Calculated properties

GLLB-SC predicts that a (11-20)-oriented wurtzite cadmium selenide surface (d_slab = 6.4 Å) has a calculated minimum vertical band gap of 3.245 eV. When bulk CdSe (α, P63mc) is measured, the band gap is 1.74 eV (298 K).

HSE06 predicts that a sheet of CdZnP2S6 (space group C2) (1 layer) has a calculated minimum vertical band gap of 3.722 eV.

PBEsol predicts that the (10-10) surface of Al5GaN6 (space group P31m) (9.4 Å film) has a calculated minimum vertical band gap of 2.821 eV.

PBEsol gives the (110) facet of cubic diamond (carbon) (H-capped slab of thickness 6.3 Å) a calculated minimum vertical band gap of 2.295 eV. Measurements on bulk C (Fd-3m) find a smallest direct gap of 7.3 eV (ultraviolet reflectance with Kramers-Kronig analysis).

HSE06 gives a (001)-oriented rock-salt scandium nitride surface (space group Fm-3m) (d_slab = 6.8 Å) a calculated minimum vertical band gap of 1.171 eV. Measurements on bulk ScN (rock-salt, Fm-3m) find a smallest direct gap of 2.1 eV.

HSE06@PBE gives a two-dimensional crystal of ordered Cd0.5Zn0.5Cl2 (space group C2/m) (number of layers: 3) a calculated minimum vertical band gap of 5.153 eV.

GLLB-SC gives a (11-20)-oriented ordered GaP0.5As0.5 surface (space group P3m1) (d_slab = 3.9 Å) a calculated minimum vertical band gap of 3.190 eV. As measured, GaP0.5As0.5 (alloy, F-43m) has a smallest direct gap of 2.04 eV (polycrystal, 1e+17 carriers per cm³, 300 K, electroreflectance).

HSE06 gives As2K2Pd (space group Cmcm) a calculated minimum vertical band gap of 1.557 eV.

r2SCAN+D3(BJ) predicts that a two-dimensional crystal of AsP (space group C2) (1 ML) has a calculated minimum vertical band gap of 0.946 eV. When bulk P0.5As0.5 (alloy, Cmce) is measured, the band gap is 0.26 eV (absorption edge from polarised infrared reflection).

HSE06@PBE gives tetragonal zinc fluoride a calculated minimum vertical band gap of 5.983 eV. In experiments on it, the band gap is 7.0 eV.

r2SCAN+rVV10 gives a two-dimensional crystal of AlGa2N3 (space group Fmm2) (number of layers: 3) a calculated minimum vertical band gap of 2.547 eV. As measured, AlGa2N3 (alloy, P63mc) has a band gap of 4.09 eV (film, photoluminescence peak).

HSE06@PBE predicts that a (100)-oriented t-hafnium oxide surface (d_slab = 5.3 Å) has a calculated minimum vertical band gap of 4.207 eV. In experiments on bulk HfO2 (phase not stated), the smallest direct gap is 5.9 eV.

GLLB-SC gives 1T-hafnium diselenide (space group P-3m1) a calculated minimum vertical band gap of 2.022 eV. When HfSe2 (P-3m1) is measured, the smallest direct gap is 2.02 eV (1T, reflectivity).

HSE06 gives a (11-20)-oriented Al2GaSb3 surface (space group P3m1) (d_slab = 10.9 Å) a calculated minimum vertical band gap of 1.399 eV.

r2SCAN+rVV10 predicts that a two-dimensional crystal of boron nitride (BN) (space group P-6m2) (number of layers: 5) has a calculated minimum vertical band gap of 5.137 eV. Experimentally, BN (hexagonal (h-BN), P63/mmc) has a smallest direct gap of 6.4 eV (film, 300 K, photocurrent spectroscopy).

PBE gives the (11-20) facet of copper gallium sulfide (CuGaS2) (space group P3m1) (d_slab = 7.6 Å) a calculated minimum vertical band gap of 0.818 eV. Experimentally, bulk CuGaS2 (chalcopyrite, I-42d) has a band gap of 2.43 eV (direct).

GLLB-SC predicts that 3R-tungsten disulfide (space group R3m) has a calculated minimum vertical band gap of 2.271 eV. As measured, it has a smallest direct gap of 2.06 eV (3R, 77 K, A exciton transition energy, exciton binding not added).

HSEsol predicts that a (001)-oriented film of silica (SiO2) (thickness ≈ 9 Å, Se substituted for the outermost O) has a calculated minimum vertical band gap of 3.549 eV.

optB88-vdW gives a (11-20)-oriented CdPbSeTe surface (space group P3m1) (d_slab = 9.2 Å) a calculated minimum vertical band gap of 1.565 eV.

r2SCAN+D3(BJ)-ATM predicts that a (100)-oriented Hg2S2TeZn surface (space group Imm2) (d_slab = 8.6 Å) has a calculated minimum vertical band gap of 1.482 eV.

HSE06 predicts that Ag2GeS3 (space group Cmc2_1) has a calculated minimum vertical band gap of 1.716 eV. Measurements on it find a smallest direct gap of 2.13 eV (powder, UV-vis diffuse reflectance).

LDA predicts that the (001) facet of sodium tetrathiostannate (Na4SnS4) (space group P-42_1c) (d_slab = 6.9 Å) has a calculated minimum vertical band gap of 1.999 eV.

HSE06 gives a (001)-oriented orthorhombic perovskite sodium tantalate surface (space group Pnma) (d_slab = 8.2 Å) a calculated minimum vertical band gap of 3.818 eV. Experimentally, bulk NaTaO3 (orthorhombic perovskite, Pnma) has a band gap of 4.0 eV.

LDA gives a sheet of SiSSe (space group P3m1) (3 layers) a calculated minimum vertical band gap of 0.905 eV.

PBE gives alpha-tin selenide (space group Pnma) a calculated minimum vertical band gap of 0.663 eV. Experiment gives SnSe (Pnma) a smallest direct gap of 1.07 eV (orthorhombic (GeS-type, Pnma), single crystal, 20 K, photoreflectance).

PBE0@PBE gives a (110)-oriented HP3-silicon disulfide surface (d_slab = 5.7 Å) a calculated minimum vertical band gap of 3.950 eV.

HSEsol gives the (11-20) surface of Cu2InAlO4 (space group P-3m1) (7.8 Å film) a calculated minimum vertical band gap of 1.512 eV.

LDA predicts that a (100)-oriented As2In3Sb surface (space group I-4m2) (d_slab = 8.8 Å) has a calculated minimum vertical band gap of 0.576 eV.

HSE06@PBE gives a two-dimensional crystal of Br4CaCd (space group P2/m) (1 ML) a calculated minimum vertical band gap of 4.574 eV.

LDA (VWN) predicts that a sheet of skippenite (Bi2Se2Te) (space group R-3m) (3 layers) has a calculated minimum vertical band gap of 0.555 eV. In the lab, bulk Bi2Se2Te (alloy, R-3m) shows a band gap of 0.25 eV (ARPES at 10-80 K).

PW91 predicts that a (11-20)-oriented AlGaO3 surface (space group R3c) (d_slab = 9.8 Å) has a calculated minimum vertical band gap of 2.317 eV. In the lab, AlGaO3 (alloy, R-3c) shows a band gap of 6.45 eV (film, XPS energy-loss onset).

HSE06@PBE predicts that the (110) facet of lithium thiogallate (LiGaS2) (space group I-42d) (d_slab = 10.0 Å) has a calculated minimum vertical band gap of 3.817 eV. As measured, LiGaS2 (Pna21) has an optical gap of 4.02 eV (at 80 K, from a Tauc plot of absorption, on a single crystal).